With MACE-MPA-0 (machine-learned potential), we obtain for a Pd substitutional in fcc Pt (1 in 27) a substitutional energy of -0.1 eV.

Calculations on a (001) slab of GeSiN₂O (#4) (9.6 Å film) with HSE06@PBE yield a theoretical minimum vertical band gap of 4.409 eV.

Calculations on the (001) surface of Pd (Fm-3m) (15.5 Å film) with PBEsol yield an electronic density of states near the Fermi level (within about 0.2 eV) of 2.180 states/eV per atom.

Calculations on Ta substituting for Ge in Hf₂GeSiO₈ (#119) (1 in 4) with PBEsol yield a M_tot per cell of 1 μB.

Calculations on MnCoSb₆ (#12) with PBE yield an electronic density of states near the Fermi level (within about 0.4 eV) of 0.403 states/eV per atom, a degree of spin polarisation around E_F of -76.97 % and a largest atomic spin magnetic moment of 2.564 μB.

With r2SCAN, we obtain for Nb₄C₂PS (#187) (under +2.4% of biaxial strain in the (0001) plane) an electronic density of states near the Fermi level (within about 0.4 eV) of 0.364 states/eV per atom.

Calculations on MnP-type PdGe (Pnma) with PET-OMAD-S (machine-learned potential) yield a V/N of 16 Å^3/atom. Experiment gives PdGe (Pnma) a volume of 15.75 Å³/atom (diffraction).

With PBE+D3(BJ), we obtain for a neutral Se monovacancy (site 1 of 6) in a sheet of Bi₃SbSe₆ (20-atom cell) (remark: doubtful) an E_vac − E_VBM of 5.2 eV.

With MS2, we obtain for the (100) surface of D023 ZrAl3 (I4/mmm) (4.0 Å film) (remark: doubtful: it includes the strain energy of another functional's geometry) a surface energy per unit area of 1.8 J m-2.

Calculations on Pb substituting for Pt in PtNiCuAl₃ (#160) (25% Pb) with rSCAN yield an electronic density of states near the Fermi level (within about 0.4 eV) of 0.450 states/eV per atom.

With PBE, we obtain for a (0001) slab of β-Si₃N₄ (5.8 Å film) an E_vac − E_VBM of 6.3 eV.

Calculations on an ultrathin sheet of Sb₂SeTe₂ (#160) (3 layers) with rev-vdW-DF2 (remark: doubtful: the gap is so narrow that the bands may be crossed or inverted) yield a theoretical minimum vertical band gap of 0.139 eV. In the lab, bulk Sb2SeTe2 (alloy, R-3m) shows a band gap of 0.24 eV (300 K, infrared transmission).